DFT results

Ce2CO [I41/amd] by r²SCAN -> volumetric mass density 7.58 g/cm³, energy relative to competing phases 0 meV/atom, cohesive energy 6.36 eV atom⁻¹, N(EF) 0.93 per eV per atom
orthorhombic Ti₃GeO₈ [C222] by r²SCANh -> calculated Eg^dir 3.70 eV, volumetric mass density 4.30 g/cm³, energy relative to competing phases 32 meV/atom
ZrNb5C5 [C2/m] by r²SCAN -> volumetric mass density 7.47 g/cm³, energy relative to competing phases 48 meV/atom, cohesive energy 7.60 eV atom⁻¹, N(EF) 0.33 per eV per atom
monoclinic ordered Sr₀.₅Ca₀.₅TiGeO₅ [P2₁] by r²SCAN+rVV10 -> magnetic moment per atom 0.0 μB/atom
RbAu(SO4)2 [P-1] by HSE06+D3 -> magnetic moment per atom 0.0 μB/atom
orthorhombic ordered Mg₀.₅Zn₀.₅S [Pna2₁] by HSE -> calculated Eg^dir 3.96 eV, volumetric mass density 2.99 g/cm³, energy relative to competing phases 14 meV/atom
tetragonal TiGe₂O₆ [P4₂/mnm], temperature: 900, bands: hse06, carriers: holes, doping: 19 by r²SCAN's bands fitted to HSE06's (with spin-orbit coupling) -> electronic band gap used (HSE06 hybrid functional, spin-orbit effects included) 3.26 eV
rhombohedral Y₅Bi₄Se (yttrium bismuth selenide) [R-3m] by r²SCAN+rVV10 -> magnetic moment per atom 0.0 μB/atom
tetragonal BaHfN₂ (barium hafnium nitride) [P4/nmm] by r²SCAN -> G 45 GPa, Young's modulus of elasticity 119 GPa
trigonal TiYSbO₆ [P312] by HSE -> calculated VBM–CBM gap 4.7 eV
tetragonal PdCr₂O₆ (palladium chromium oxide) [P4₂/mnm] by r²SCAN+U -> bulk modulus B0 242 GPa
orthorhombic AgSn₃Se₄ (silver tin selenide) [Cmmm] by Eliashberg theory (on r²SCAN's linear response, with PBEsol's spin-orbit correction) -> intrinsic coherence length ξ0 (r²SCAN, SOC-corrected where applicable) 53 nm, λep⟨(ħω)²⟩ 96.8 meV², Allen-Dynes logarithmic average frequency ωln (r2SCAN, any SOC correction included) 8.0 meV
hexagonal Ta₂SiC [P6₃/mmc] by r²SCAN -> mean atomic volume 14 Å³/atom
monoclinic SnDyO₃Cl [C2/m] by r²SCAN+rVV10 -> formation enthalpy -2.7 eV atom⁻¹
tetragonal AgMg₂GaTe₄ (silver magnesium gallium telluride) [I-4] by r²SCAN -> clamped-ion permittivity ε∞ computed with the r2SCAN functional 6.71
tetragonal CaMn₂Ge₂ (calcium manganese germanide) [I4/mmm], (001) surface by r²SCAN -> γ_surf 1.2 J/m²
tetragonal BeSiSb₂ [I-42d] by r²SCAN -> volumetric mass density 4.74 g/cm³, energy relative to competing phases 36 meV/atom, cohesive energy 3.35 eV atom⁻¹
orthorhombic intermetallic BaZn₃Al₂ (201) [Cmcm] by r²SCAN+rVV10 -> vacuum work function 3.6 eV
rhombohedral Ti₄CN₃ [R-3m] by r²SCAN, from the Fermi surface -> average plasma frequency ωp 6.22 eV
tetragonal ordered Ga₀.₂Al₀.₈Sb [I-4] by r²SCAN+rVV10 -> bulk modulus B0 57 GPa
KGeIO6 [P312] by HSE -> calculated Eg^dir 4.90 eV, volumetric mass density 4.18 g/cm³, energy relative to competing phases 7 meV/atom
Cu2CdSnSeS3 [Cm] by Boltzmann equation in r²SCAN+rVV10 -> relative coherence contribution to the lattice thermal conductivity at 300 K (BTE, r2SCAN) 2.00 %, max-to-min anisotropy ratio of the phonon thermal conductivity at 300 K from r²SCAN BTE calculations 1.29, smallest principal value of the lattice thermal conductivity tensor at 300 K from the Boltzmann transport equation with r²SCAN 4.39 W/mK, mode-averaged phonon linewidth normalized by frequency at 300 K in r2SCAN with van der Waals corrections 3.0 %, isotropic average of the lattice thermal conductivity tensor at 300 K (Boltzmann transport, r2SCAN meta-GGA) 4.99 W/mK
monoclinic ScGaO₃ (scandium gallium oxide) [C2/m], temperature: 300 by Boltzmann equation in r²SCAN -> r2SCAN direction-averaged lattice thermal conductivity κL at 300 K 21.99 W/mK, smallest principal value of the lattice thermal conductivity tensor at 300 K from the Boltzmann transport equation with r²SCAN 15.37 W/mK, max-to-min anisotropy ratio of the phonon thermal conductivity at 300 K from r²SCAN BTE calculations 2.09, ⟨Γ/ω⟩ (phonon BTE, r2SCAN, 300 K) 0.99 %, relative coherence contribution to the lattice thermal conductivity at 300 K (BTE, r2SCAN) 1.33 %
orthorhombic Nb₆GaC₄ (niobium gallium carbide) [Cmcm] by PBEsol with the coupling to phonons -> electronic specific heat coefficient γ 14.55 mJ/(mol K²)
rhombohedral In₂Te (indium telluride) [R-3m] by r²SCAN+rVV10 -> magnetic moment per atom 0.0 μB/atom
orthorhombic MgP₂ (magnesium phosphide) [Pna2₁] by r²SCAN -> formation enthalpy -0.5 eV atom⁻¹
Nb4As3 [Cmcm] by r²SCAN+rVV10 -> magnetic moment per atom 0.0 μB/atom
SrAuO2 [C2/m] by an optimally tuned hybrid with spin-orbit coupling -> calculated VBM–CBM gap 3.1 eV
monoclinic scandium pyrosilicate (Sc₂Si₂O₇) [P2₁/c] by r²SCAN+rVV10 -> mean atomic volume 11 Å³/atom; vs measured: Sc2Si2O7 (C2/m): volume 11.47 Å³/atom (diffraction)
trigonal barium cobalt niobate (Ba₃CoNb₂O₉) [P-3m1], (01-12) surface by r²SCAN -> γ_surf 0.9 J/m²
FeVO4 [Cmcm] by r²SCAN+U -> magnetic moment per atom 0.0 μB/atom
murdochite-type Ni6MnO8 [Fm-3m] by Boltzmann equation in r²SCAN+U (remark: without scattering by spins) -> lattice thermal conductivity anisotropy κ_max/κ_min at 300 K (r2SCAN+U, BTE) 1.00, κ_lat along the lowest-conductivity axis (T = 300 K, BTE, r²SCAN+U) 16.74 W/mK, average κ_lat (r2SCAN+U, 300 K) 16.7 W/mK